Computed values

According to PBE, CrB-type SrSi in Cmcm has a volume per atom of 27.8 A^3/atom. When it is measured, the volume is 27.64 Å³/atom (diffraction).
According to PET-OMat-S (machine-learned potential), rutile NiF₂ in P4₂/mnm (+0.8% biaxial strain in the (001) plane) has a volume per atom of 11.6 A^3/atom. As measured, unstrained NiF2 (P42/mnm) has a volume of 11.11 Å³/atom (diffraction).
According to PET-OMAD-S (machine-learned potential), Cd₃ZnTe₂Se₂ in Cmm2 (+0.75% uniaxial strain along [010]) has a volume per atom of 29.6 A^3/atom.
At the MACE-MPA-0 (machine-learned potential) level, intermetallic Ni₃Cu₃Sn₂ in Amm2 (+1.2% biaxial strain in the (001) plane) shows a volume per atom of 13.8 A^3/atom.